We ran PBE+D3 on ordered In0.75Ga0.25S in Pm, no. 6 and found that its computed band-gap energy is 0.82 eV.
We ran DFT-PBEsol on titanium orthosilicate (TiSiO4) in Pmn2_1, no. 31 and found that its electron effective mass is 1.16 m_0.
When the (100) surface plane of rutile titanium dioxide (7.0 Å thick) is calculated with DFT-PBE, the computed band-gap energy is 2.04 eV. In the lab, bulk TiO2 (rutile, P42/mnm) shows a band gap of 3.0 eV (bulk).
When the (100) surface of Ni2Cu in I4/mmm (3.7 Å film) is calculated with PET-OMat-S (machine-learned potential), the surface formation energy is 2.20 J/m2.
When a neutral Ge-on-Sn antisite (site 2 of 2) in SnGe2 in P3m1 (24-atom cell, Ge-rich) is calculated with DFT (LDA), the energy of formation is 0.13 eV.
When AlTaO4 in Cmmm is calculated with HSE06@PBE, the computed band-gap energy is 3.77 eV.
When a v_Hf (q = 0) center (next to 1 S and 5 Se) in Hf3SSe5 in Cm, no. 8 (periodic cell with 27 atoms) is calculated with optB88-vdW, the computed maximum gap around the Fermi energy is 0.629 eV and the computed electronic gap between occupied and empty levels is 0.000 eV.
We ran DFT-r2SCAN on the (110) surface of CoNiAl2 in P4/mmm (8.0 Å film) and found that its work function φ is 4.87 eV.
We ran MACE-MPA-0 (machine-learned potential) on a Ge_Ta (q = 0) center (10-fold site) in Ta3Ge2Si4 in C2, no. 5 (relative to the pure elements, supercell of 27 atoms) and found that its energy of formation is 3.68 eV.
When RbLuOS in R3m, no. 160 is calculated with DFT-PBE, the lattice constant a is 3.683 angstrom, the unit-cell edge length c is 21.59 angstrom, the ρ_calc is 6.059 g/cm³, the mean nearest-neighbour distance is 2.615 angstrom and the shortest interatomic distance is 2.343 angstrom.
We ran r2SCAN+D3(BJ) on a sheet of HfSeS in Cm (2 layers) and found that its computed minimum direct energy gap is 1.775 eV.
We ran DFT-PBEsol on PdNiSi2 in Pmn2_1, no. 31 and found that its bulk modulus B is 176 GPa.
When the (11-20) surface plane of zinc silicon nitride (ZnSiN2) in R3m, no. 160 (9.2 Å thick) is calculated with DFT-PBE, the EA is 4.28 eV.
When a Sb_Si center in hafnon (hafnium silicate) (1 of 8 replaced) is calculated with DFT-PBE, the lattice constant a is 6.675 angstrom, the unit-cell edge length c is 6.141 angstrom, the average distance from the dopant site to its 4 nearest neighbors is 1.959 angstrom and the atomic volume change ΔΩ/Ω0 is 3.003 %.
When a thin film exposing the (001) face of W2Re (thickness ≈ 13 Å, indexed as {110} in the underlying cubic cell, V substituted for the outermost W) is calculated with DFT-PBEsol, the work function φ is 4.57 eV.
When tantalum nitride (TaN) in P-62m, no. 189 is calculated with PET-MAD-S 1.6 (machine-learned potential), the cell volume per atom is 11.5 Å³ per atom. Experiment gives it a volume of 11.34 Å³/atom (diffraction).
We ran HSE06@PBE on the (100) surface plane of LiBeAs in P4/nmm, no. 129 (11.3 Å thick) and found that its EA is 2.68 eV.
When the (11-20) surface of Sn2SSe in R-3m (8.3 Å film) is calculated with DFT-HSE06, the ionisation energy is 4.84 eV.
We ran DFT-r2SCAN on the (10-10) surface plane of α-hafnium (10.9 Å thick) and found that its density of states N(E) averaged over approximately EF ± 0.2 eV is 1.283 states/eV per atom.
We ran HSE06@PBE on a thin film exposing the (11-20) face of RbSrCO3F (thickness ≈ 8 Å, S substituted for the outermost O) and found that its EA is 1.89 eV.
We ran DFT-r2SCAN on the (010) surface plane of β-TaNO in P2_1/c, no. 14 (10.1 Å thick) and found that its EA is 2.35 eV.
We ran HSE06@PBE on the (110) surface plane of ordered In0.5Al0.5As0.5Sb0.5 in P222_1, no. 17 (13.1 Å thick) and found that its computed minimum direct energy gap is 1.312 eV.
When a sheet of WSeTe in P63mc (1 layer) is calculated with DFT (LDA), the computed band-gap energy is 1.41 eV.
When a neutral Pd vacancy in Cs2PdCl4 in P4/mmm (28-atom cell, from the pure elements) is calculated with PET-OMat-S (machine-learned potential), the energy of formation is 3.28 eV.
When a neutral Hg vacancy in KHg2 in Imma (24-atom cell) is calculated with DFT-r2SCAN, the density of states N(E) averaged over approximately EF ± 0.4 eV is 0.442 states/eV per atom.
We ran DFT (LDA) on the (11-20) surface plane of ordered W0.5Mo0.5N in P3m1, no. 156 (7.0 Å thick) and found that its density of states N(E) averaged over approximately EF ± 0.2 eV is 0.566 states/eV per atom.
When CaBi2 in Cmcm is calculated with revPBE+D3(BJ), the computed band-gap energy is 0.00 eV. Experiment gives it a band gap of 0 eV (a metal, no gap).
When ordered Al4Sb1.5As1.5Bi in Fmm2, no. 42 is calculated with PET-OMAD-S (machine-learned potential), the transverse elastic wave velocity in the polycrystal is 2.450 km s⁻¹ and the Debye temperature from elastic wave velocities is 270.0 K.
We ran DFT-PBE on a neutral Mg vacancy in rutile MgF2 in P42/mnm (24-atom cell) and found that its net spin magnetization integrated over the cell is 2 μB.
When the (11-20) surface plane of 2H-aluminum phosphide (3.9 Å thick) is calculated with DFT-PBE, the computed band-gap energy is 2.22 eV. When bulk AlP (F-43m) is measured, the band gap is 2.45 eV (300 K, indirect).
When MgCd3Zn2O6 in P3m1, no. 156 is calculated with SevenNet-0 (machine-learned potential), the single-crystal elastic constant C44 is 18.58 GPa and the Hill-averaged Poisson ratio is 0.391.
We ran DFT (LDA) on a nanosheet of ordered In0.5Ga0.5S in R3m, no. 160 (1-layer) (remark: doubtful) and found that its EA is 4.32 eV.